## trigonal MgBeZn4S6 (P3m1, #156)
GGA-PBEsol results
calculated smallest direct gap: 2.393 eV

## monoclinic Cu2InAlO4 (C2/m, #12)
HSE06 results
calculated smallest direct gap: 2.659 eV

## tetragonal VTi3C2N2 (P4/mmm, #123)
GFN1-xTB (tight binding) results
remark: without LO-TO splitting
highest optical phonon frequency at Γ: 600 cm-1

## tetragonal AlPt5P (P4/mmm, #123)
r²SCAN results
N(E) within ~0.2 eV of EF: 0.136 states/eV per atom

## orthorhombic Ag2PbSiS2Se2 (Fmm2, #42)
SCAN results
hole effective mass mh* harmonically averaged over directions: 0.619 m_e

## trigonal InGaPSb (P3m1, #156), (0001) plane strained biaxially by -3%, remaining dimensions unchanged
LAK results
N(E) within ~0.2 eV of EF: 0.124 states/eV per atom

## orthorhombic CdZn3SeTe3 (Amm2, #38)
r²SCAN results
total (electronic + ionic) dielectric constant: 10.5

## rhombohedral RbLi2SbBr6 (R-3, #148), biaxially strained by +0.8% in the (0001) plane
LDA results
strain-induced change in total energy: 0.446 meV/atom
⟨σ∥⟩ (tension positive): 0.296 GPa

## monoclinic Ca6S5Se (C2/m, #12), -2% axial strain in the [100] direction
HSE06 results
calculated E_gap: 3.20 eV

## orthorhombic SiGe2 (C222_1, #20)
GFN1-xTB (tight binding) results
calculated E_gap: 0.82 eV

## tetragonal CaMoSe4 (I4_1/a, #88)
HSE06 results
calculated E_gap: 0.68 eV

## orthorhombic Cu2ZnSnS2Te2 (Fmm2, #42), 4 GPa
PET-OMat-S (machine-learned potential) results
atomic volume: 23.1 A^3/atom

## trigonal Sn2PtS6 (P-3m1, #164)
rev-vdW-DF2 results
bulk modulus: 42 GPa

## MnCo2Ga3 (P4/mmm), -3.6% biaxial strain in the (110) plane
GGA-PBEsol results
atomic volume: 11.4 A^3/atom

## 1T-HfSe2
rev-vdW-DF2 results
atomic volume: 24.9 A^3/atom

## rhombohedral Ge3Si11 (R3m, #160), +1.6% axial strain in the [1-100] direction
PET-OMat-S (machine-learned potential) results
strain-induced change in total energy: 2.422 meV/atom
tension-positive uniaxial stress: 2.323 GPa

## zinc-blende MgSe (F-43m, #216), biaxially strained by +1% in the (110) plane
LDA results
strain-induced change in total energy: 1.093 meV/atom
⟨σ∥⟩ (tension positive): 0.796 GPa

## LiMnSb (P4/nmm)
r²SCAN results
remark: not the ground state; doubtful
formation energy from the elements: -0.41 eV atom⁻¹

## tetragonal NiAgCu2 (I-4m2, #119)
GGA-PBEsol results
N(E) within ~0.2 eV of EF: 0.480 states/eV per atom
mean Fermi velocity ⟨vF⟩: 5.734 10⁵ m/s
G_Hill: 50.07 GPa
polycrystalline Young's modulus (Hill): 136.4 GPa
second-order elastic constant C11: 197.6 GPa
second-order elastic constant C12: 149.2 GPa

## In2GaAlAs4 (R3m)
HSE06 results
calculated E_gap: 0.75 eV

## L12 PdCu3
HSEsol results
atomic volume: 12.3 A^3/atom
experiment: volume = 12.56 Å³/atom (diffraction)

## tetragonal Mg2SiO4 (I-42d, #122)
r²SCAN results
crystallographic density Dx: 3.007 g/cm3
mean nearest-neighbour (NN) spacing: 1.732 Å
lattice parameter a: 6.928 Å
lattice constant c: 6.474 Å
shortest Mg nearest-neighbor distance: 1.968 Å
experiment: Mg2SiO4 (forsterite, Pnma): density = 3.214 g/cm³ (298 K)

## cubic InB3N4 (P-43m, #215), 3 GPa
GGA-PBEsol results
atomic volume: 7.9 A^3/atom

## AlB2-type HfB2 (P6/mmm, #191)
TPSS results
atomic volume: 9.8 A^3/atom
experiment: volume = 9.90 Å³/atom (diffraction)

## hexagonal Zr5Zn (P-62m, #189)
HSE06 results
lowest q = 0 optical phonon frequency ν_opt (minus sign if imaginary): 65.39 cm-1

## tetragonal AgCuZnSiTe4 (I-4, #82)
HISS results
calculated E_gap: 1.26 eV

## tetragonal ordered W0.75Mo0.25 (P4/nmm, #129)
r²SCAN+SOC results
atomic volume: 15.8 A^3/atom

## trigonal In2AlNAs2 (P3m1, #156)
GGA-PBEsol results
formation energy from the elements: -0.05 eV atom⁻¹

## L12 TiPt3 (Pm-3m, #221)
rSCAN results
remark: doubtful
N(E) within ~0.2 eV of EF: 0.368 states/eV per atom

## AlSiCN (P3m1), at 8 GPa
r²SCAN results
ΔV/V: -3.385 %

## orthorhombic Ir5Pt (Cmmm, #65)
r²SCAN+rVV10 results
N(E) within ~0.2 eV of EF: 0.975 states/eV per atom

## wurtzite-derived Mg2PN3
r²SCAN results
one-third of the trace of the high-frequency dielectric tensor: 3.970
mean long-wavelength refractive index: 1.992